Task: estimate the DFT-r2SCAN result for the neutral point defect O_i in antifluorite Mg2Si (24 atoms per supercell).
Answer: maximum host-atom displacement Δr_max 0.345 Å

Q: What does DFT-PBE give for the cubic TiCo2Be(110) surface in Fm-3m, #225 (t_film = 5.9 Å)?
A: The vacuum work function is 4.48 eV.

Task: estimate the revPBE result for orthorhombic FeNiB2 in Pmn21, #31.
Answer: electronic density of states near the Fermi level (within about 0.4 eV) 0.495 states/eV per atom

Task: estimate the MACE-MPA-0 (machine-learned potential) result for monoclinic Pt3Pd2 in C2/m, #12.
Answer: min. optical phonon freq. at Γ (imag. as negative) 92.07 cm-1

Task: estimate the PET-OMat-S (machine-learned potential) result for orthorhombic FeBiI in Pmn21, #31.
Answer: min. optical phonon freq. at Γ (imag. as negative) 66.03 cm-1

Task: estimate the TPSS result for a neutral Si vacancy in Cu2CoSiS4 in I-42m (32-atom cell, from the pure elements) (remark: not the ground state; doubtful: it includes the strain energy of another functional's geometry).
Answer: E_f 3.15 eV

Task: estimate the DFT-PBEsol result for 2H-SnS2 in P-3m1.
Answer: theoretical maximum bandgap in the neighbourhood of the Fermi energy 1.251 eV and theoretical gap between the highest occupied and lowest unoccupied levels 1.251 eV
As measured, it has a band gap of 2.25 eV (2H polytype, hexagonal layered, single crystal, 300 K, FTIR optical absorption).

Q: What does r2SCAN0 give for perovskite KNiF3?
A: The theoretical energy gap is 7.31 eV.
When KNiF3 (Pm-3m) is measured, the band gap is 6.2 eV (cubic perovskite, approximate value).